DFT results

| formula | space group | case | functional | remark | result | measured |
|---|---|---|---|---|---|---|
| rhombohedral GaP (gallium phosphide) | R-3m, no. 166 | - | r2SCAN+D3(BJ) | - | formation energy -0.35 eV per atom | GaP (sphalerite, F-43m): formation enthalpy = -24.4 kcal/mol (298 K, dissociation pressure) |
| tetragonal intermetallic Mg6GaSn | P4/mmm, no. 123 | aluminum-for-tin substitution (AlSn), 1 in 8 | r2SCAN | - | lattice constant a 4.383 Å; lattice constant c 8.761 Å; mean distance from the doped site to its 12 nearest neighbours 3.089 Å; change in volume per atom -0.405 % | - |
| Ba2CaAl2P4 | C2/m | Sr substituting for Ba, 12.5% Sr | HSE06 | - | lattice constant a 15.61 Å; lattice constant b 4.010 Å; lattice constant c 7.576 Å; mean distance from the doped site to its 14 nearest neighbours 3.565 Å; change in volume per atom -0.839 % | - |
| Nb2Pt3S2Se8 | C2/m | - | r2SCAN+D3(BJ) | - | formation energy -0.63 eV per atom | - |
| HfZrSeTe3 | Cm | sheet, 1 layer | vdW-DF-C09 | - | work function 4.91 eV | - |
| Ni6CuIn5 | P-6m2 | Co substituting for Ni, 1 in 18 | HSE06 | - | substitution energy 1.40 eV | - |
| orthorhombic ZrTi2VN4 (zirconium titanium vanadium nitride) | F222, no. 22 | neutral hydrogen interstitial (H_i), 32-atom cell, from the pure elements | r2SCAN | doubtful: it includes the strain energy of another functional's geometry | formation energy 2.44 eV | - |
| In3GaAl2P6 | Pm | neutral P vacancy (site 5 of 6), 24-atom cell, from the pure elements | PBEsol | - | formation energy 2.97 eV | - |
| rhombohedral intermetallic Ta8CoNi3Al12 | R-3m, no. 166 | - | r2SCAN | - | formation energy -0.50 eV per atom | - |
| HfTiGe4 | C2/m | (110) surface, 11.8 Å film | HSE06 | - | computed band gap 0.00 eV | - |
| orthorhombic GeMnNi(010) surface | - | 5.4 Å film | PBEsol | - | work function 4.69 eV | - |
| monoclinic YIrO4 (yttrium iridium oxide) | P21/c, no. 14 | phosphorus-for-oxygen substitution (PO) (site 1 of 4), 1 in 32 | PBEsol | - | substitution energy 2.94 eV | - |
| hcp Y | - | - | HSE06 | - | density of states within about 0.4 eV of the Fermi level 1.423 states/eV per atom | - |
| L21 Co2MnSn | - | lead-for-tin substitution (PbSn), 1 in 8 | PBEsol | - | density of states within about 0.4 eV of the Fermi level 0.460 states/eV per atom; spin polarisation near the Fermi level 46.07 %; net spin moment of the cell 40.21 μB; largest spin moment on one atom 3.176 μB | - |
| tetragonal intermetallic SrAuZn2Sn(100) surface | I4mm, no. 107 | 8.9 Å film | PBEsol | doubtful | density of states within about 0.2 eV of the Fermi level 0.358 states/eV per atom | - |
| monoclinic BaCoOS | P21/m, no. 11 | chlorine-for-sulfur substitution (ClS), 1 in 8 | HSE06 | - | computed widest gap near the Fermi level 1.985 eV; computed gap between filled and empty levels 1.985 eV; net spin moment of the cell 1 μB; largest spin moment on one atom 2.472 μB | undoped BaCoOS (Cmcm): band gap = 1.3 eV (single crystal, 295 K, optical conductivity from reflectance) |
| YIr2P2 | - | (100) film, about 8 Å thick (on the ordered crystal's own axes), with Co for the outermost Ir | HISS | - | work function 4.32 eV | - |
| orthorhombic CoVO4 (cobalt vanadium oxide) | Cmcm, no. 63 | (100) surface, 8.1 Å film | r2SCAN | doubtful | largest spin moment on one atom 0.584 μB | - |
| 2Ha-Se2Ta | - | iron-for-tantalum substitution (FeTa), 1 in 8 | rVV10 | - | density of states within about 0.4 eV of the Fermi level 0.504 states/eV per atom; spin polarisation near the Fermi level -0.54 %; net spin moment of the cell 0.702 μB; largest spin moment on one atom 0.147 μB | - |
| orthorhombic intermetallic Au2Cu4MgZn | C222, no. 21 | - | PET-MAD-S 1.6 (machine-learned potential) | - | transverse speed of sound in a polycrystal 1.926 km/s; elastic Debye temperature 267.6 K | - |
| hexagonal Y2RhSi3 (yttrium rhodium silicide) | P63/mmc, no. 194 | tantalum-for-yttrium substitution (TaY) (next to 12 Si), 1 in 8 | HSE06 | - | density of states within about 0.4 eV of the Fermi level 0.243 states/eV per atom | - |
| tetragonal AgBS2 | I-42d, no. 122 | - | HLE17 | - | electron effective mass 0.46 electron masses | - |
| γ′-AlNi3 | - | - | BLYP | - | density of states within about 0.4 eV of the Fermi level 0.903 states/eV per atom; spin polarisation near the Fermi level -25.24 %; largest spin moment on one atom 0.250 μB | ordered moment = 0.075 μB (cubic Cu3Au type (L1_2), for Ni, magnetisation) |
| MnNSiY | - | (100) surface slab, about 7 Å thick (on the ordered crystal's own axes), with Co for the outermost Mn | HISS | - | computed band gap 0.00 eV | - |
| Ti4In3 | - | (0001) film, about 12 Å thick ({0001} on the underlying hexagonal axes) | PBEsol | - | computed band gap 0.00 eV | - |
| monoclinic KO8S2V | C2/m, no. 12 | neutral oxygen vacancy (Vac_O) (site 1 of 3), 36-atom cell | HSE03 | - | computed gap between filled and empty levels 2.503 eV; net spin moment of the cell 6 μB; largest spin moment on one atom 1.665 μB | - |
| triclinic CuBiW2O8 (copper bismuth tungsten oxide) | P1, no. 1 | - | HSE06 | - | computed widest gap near the Fermi level 2.285 eV; computed gap between filled and empty levels 2.285 eV | band gap = 1.97 eV (powder, band-edge photoluminescence) |
| monoclinic GeO2 | Cc, no. 9 | - | MACE-MPA-0+D3(BJ) (machine-learned potential) | - | formation energy -1.80 eV per atom | GeO2 (phase not stated): formation enthalpy = -551 kJ/mol (298 K) |
| TlF | Pmmn | (010) surface, 8.9 Å film | SevenNet-0 (machine-learned potential) | - | surface energy 0.16 J/m² | - |
| Nb3B4 | Immm | (100) surface, 7.8 Å film | r2SCAN | - | surface energy 3.26 J/m² | - |
| Bi2GeO5 | Cmc21 | - | evGW@r2SCAN | - | median energy of the optical transitions 8.477 eV | - |
| Rb4IrO4 | I4/m | - | MACE-MPA-0 (machine-learned potential) | not the ground state | bulk modulus 27 GPa | - |